Q: What does r2SCAN give for Ta5V (P4/mmm) (uniaxial strain ∥ [110]: +1.5%)?
A: The lattice parameter a is 3.270 Å, the length of lattice vector c is 9.751 Å, the mass per unit volume is 15.22 g/cm³, the mean distance to the closest neighbouring atom is 2.788 Å, the shortest Ta nearest-neighbour distance is 2.743 Å and the distance from tantalum to the furthest atom in its first coordination sphere is 3.364 Å.

Task: estimate the r2SCAN result for TiIrPt2 (P4/mmm).
Answer: lattice parameter a 3.861 Å, length of lattice vector c 3.952 Å, mass per unit volume 17.76 g/cm³, mean distance to the closest neighbouring atom 2.730 Å and average distance between Pt and its 12 nearest neighbours 2.752 Å

As measured, unstrained ZnS (sphalerite, F-43m) has a = 5.423 Å (contains 0.16 wt% Fe). As measured, unstrained ZnS (zinc blende, F-43m) has a density of 4.1 g/cm³ (average for mineral).
Task: estimate the r2SCAN result for zinc-blende ZnS ((111) in-plane biaxial strain of +1%).
Answer: lattice parameter a 5.411 Å, mass per unit volume 4.086 g/cm³, mean distance to the closest neighbouring atom 2.336 Å, shortest S nearest-neighbour distance 2.336 Å, distance from sulfur to the furthest atom in its first coordination sphere 2.345 Å and out-of-plane strain ε_⊥ for the (111) orientation -0.658 %

Task: estimate the HSE06 result for CdZn2Se3 (P3m1) (under 1.5 GPa pressure).
Answer: lattice parameter a 4.090 Å, length of lattice vector c 10.11 Å, mass per unit volume 5.443 g/cm³ and mean distance to the closest neighbouring atom 2.476 Å

Task: estimate the r2SCAN result for ScPtNiSn (F-43m).
Answer: lattice parameter a 6.409 Å, mass per unit volume 10.53 g/cm³ and mean distance to the closest neighbouring atom 2.775 Å

As measured, Se (P3121) has a = 4.364, c = 4.959 Å (grey, hexagonal (A8), 293 K) and a density of 4810 kg/m³ (grey).
Q: What does r2SCAN+D3(BJ) give for trigonal selenium?
A: The lattice parameter a is 4.316 Å and the mass per unit volume is 4.856 g/cm³.

Task: estimate the r2SCAN result for RhPdZnGa (Cmm2).
Answer: lattice parameter a 4.298 Å, b-axis lattice constant 4.301 Å, length of lattice vector c 5.950 Å, mass per unit volume 10.40 g/cm³, mean distance to the closest neighbouring atom 2.593 Å and average distance between Ga and its 14 nearest neighbours 2.779 Å

Task: estimate the r2SCAN result for YPd (Cmcm) (+1.2% uniaxial strain along [010]).
Answer: lattice parameter a 3.720 Å, b-axis lattice constant 10.59 Å, length of lattice vector c 4.544 Å, mass per unit volume 7.250 g/cm³, mean distance to the closest neighbouring atom 2.922 Å and shortest Pd nearest-neighbour distance 2.904 Å

Task: estimate the PBEsol result for WAl (P4/nmm).
Answer: lattice parameter a 3.239 Å, length of lattice vector c 5.803 Å, mass per unit volume 11.50 g/cm³, mean distance to the closest neighbouring atom 2.686 Å and minimum nearest-neighbour distance for W 2.665 Å

Q: What does r2SCAN give for TaCo2B2 (I4/mmm) (-1.5% biaxial strain in the (110) plane)?
A: The lattice parameter a is 3.342 Å, the length of lattice vector c is 8.295 Å, the mass per unit volume is 11.49 g/cm³, the mean distance to the closest neighbouring atom is 2.040 Å, the shortest Ta nearest-neighbour distance is 2.504 Å and the distance from tantalum to the furthest atom in its first coordination sphere is 2.663 Å.

Q: What does HSE06+D3 give for AgBS2 (C2/c) ((001) in-plane biaxial strain of -3%)?
A: The lattice parameter a is 7.286 Å, the b-axis lattice constant is 8.840 Å, the length of lattice vector c is 5.205 Å, the mass per unit volume is 3.984 g/cm³, the mean distance to the closest neighbouring atom is 2.021 Å and the shortest Ag nearest-neighbour distance is 2.386 Å.

Experiment gives Bi4Se3 (R-3m) a = 4.27, c = 39.9 Å (single crystal).
Task: estimate the r2SCAN+rVV10 result for laitakarite (Bi4Se3) (R-3m).
Answer: lattice parameter a 4.270 Å, length of lattice vector c 40.78 Å, mass per unit volume 8.300 g/cm³ and mean distance to the closest neighbouring atom 2.950 Å

Task: estimate the r2SCAN result for HfZr2Ag (P4/mmm).
Answer: lattice parameter a 3.188 Å, length of lattice vector c 8.421 Å, mass per unit volume 9.094 g/cm³ and mean distance to the closest neighbouring atom 3.060 Å

Task: estimate the r2SCAN result for NaLiCdO2 (C2/m).
Answer: lattice parameter a 11.56 Å, b-axis lattice constant 3.377 Å, length of lattice vector c 6.632 Å, mass per unit volume 4.509 g/cm³, mean distance to the closest neighbouring atom 2.045 Å and conventional unit cell angle β 97.49 °

Q: What does PBEsol give for BeMg2Zn2Te5 (R3m)?
A: The lattice parameter a is 4.306 Å, the length of lattice vector c is 53.69 Å, the mass per unit volume is 4.776 g/cm³, the mean distance to the closest neighbouring atom is 2.610 Å, the shortest Te nearest-neighbour distance is 2.423 Å and the distance from tellurium to the furthest atom in its first coordination sphere is 2.784 Å.

Task: estimate the r2SCAN result for AlB4N5 (I-4) (+3% biaxial strain in the (001) plane).
Answer: lattice parameter a 6.123 Å, length of lattice vector c 3.722 Å, mass per unit volume 3.338 g/cm³, mean distance to the closest neighbouring atom 1.621 Å, shortest B nearest-neighbour distance 1.593 Å and distance from boron to the furthest atom in its first coordination sphere 1.642 Å

Task: estimate the r2SCAN result for Fe5Ni (P4/mmm) (uniaxial strain ∥ [001]: +3%) (remark: not the ground state).
Answer: lattice parameter a 2.452 Å, length of lattice vector c 11.87 Å, mass per unit volume 7.864 g/cm³, mean distance to the closest neighbouring atom 2.452 Å, shortest Ni nearest-neighbour distance 2.452 Å and distance from nickel to the furthest atom in its first coordination sphere 2.528 Å

Q: What does HSE06 give for Cd2ZnSe3 (Cc)?
A: The lattice parameter a is 7.333 Å, the b-axis lattice constant is 12.74 Å, the length of lattice vector c is 7.315 Å, the mass per unit volume is 5.426 g/cm³, the mean distance to the closest neighbouring atom is 2.534 Å and the conventional unit cell angle β is 109.2 °.

When LuTaO4 (P2/c) is measured, a = 5.237, b = 5.424, c = 5.058 Å (M'-type fergusonite, P2/a, ceramic, P2/a setting, powder XRD, on the paper's own axes). When LuTaO4 (phase not stated) is measured, the density is 9.75 g/cm³.
Q: What does HSE06 give for lutetium tantalate (LuTaO4) (P2/c)?
A: The lattice parameter a is 5.017 Å, the b-axis lattice constant is 5.678 Å, the length of lattice vector c is 5.227 Å, the mass per unit volume is 9.389 g/cm³, the mean distance to the closest neighbouring atom is 1.967 Å and the conventional unit cell angle β is 94.04 °.

Q: What does HSE06 give for Na2CaHfTe4 (P2/m) ((001) in-plane biaxial strain of -1.6%)?
A: The lattice parameter a is 7.491 Å, the b-axis lattice constant is 4.234 Å, the length of lattice vector c is 7.927 Å, the mass per unit volume is 5.356 g/cm³, the mean distance to the closest neighbouring atom is 3.009 Å and the shortest Te nearest-neighbour distance is 2.887 Å.

Q: What does r2SCAN give for CsYSeTe (R3m)?
A: The lattice parameter a is 4.368 Å, the length of lattice vector c is 26.29 Å, the mass per unit volume is 4.913 g/cm³ and the mean distance to the closest neighbouring atom is 3.163 Å.

Q: What does r2SCAN give for BaRhCoAs2 (I-4m2)?
A: The lattice parameter a is 3.950 Å, the length of lattice vector c is 13.08 Å, the mass per unit volume is 7.306 g/cm³ and the mean distance to the closest neighbouring atom is 2.588 Å.

Q: What does PBEsol give for CaSn2Se3 (P-3m1)?
A: The lattice parameter a is 4.204 Å, the length of lattice vector c is 10.37 Å, the mass per unit volume is 5.379 g/cm³ and the mean distance to the closest neighbouring atom is 2.966 Å.

Task: estimate the PBEsol result for GaAl5N5P (P3m1) ((0001) in-plane biaxial strain of +2%).
Answer: lattice parameter a 3.274 Å, length of lattice vector c 15.62 Å, mass per unit volume 3.501 g/cm³, mean distance to the closest neighbouring atom 1.947 Å, shortest P nearest-neighbour distance 2.206 Å and distance from phosphorus to the furthest atom in its first coordination sphere 2.388 Å